Calculated properties

Formula & Symmetry & Functional & Result & measured \\
\hline
tetragonal La$_{2}$Y$_{2}$Ag & #139 & r²SCAN & spectral extent of optical hyperbolicity 0.00 eV; avg. Im ε$_{inter}$ for λ from 800 to 2500 nm 33 & - \\
monoclinic Pd$_{2}$Au$_{6}$Bi & #12 & r²SCAN & avg. Bader charge (Pd) -0.04 e; avg. Bader charge (Au) -0.12 e; avg. Bader charge (Bi) 0.78 e & - \\
Y2Pt8Sb & Amm2 & r²SCAN & average Bader volume of Y 15.3 Å^3; average Bader volume of Pt 20.1 Å^3; average Bader volume of Sb 20.6 Å^3 & - \\
triclinic LiBaMg$_{2}$AlSi$_{3}$O$_{10}$F$_{2}$ & #1 & r²SCAN & energy above the ground-state hull 7 meV/atom; energy of cohesion 5.97 eV per atom; ρ 3.51 g cm⁻³ & - \\
Tl2Cu(CO3)2 & P21/c & r²SCAN & mean atomic volume 14.4 Å3/atom & volume = 14.33 Å³/atom (diffraction) \\
rock-salt CaS & Fm-3m & r²SCAN & VB1–VB2 splitting 0.00 eV & - \\
orthorhombic Na$_{2}$YCl$_{5}$ & #63 & r2SCAN+rVV10 & VB1–VB2 splitting 0.15 eV & - \\
triclinic C$_{10}$H$_{10}$Cl$_{2}$N$_{2}$ & #2 & r2SCAN+rVV10 & electron mass 2° off the a-axis 2.2 m0; effective mass m$_{n}$* for electrons 7° away from [01$\bar{1}$] 26 m0 & - \\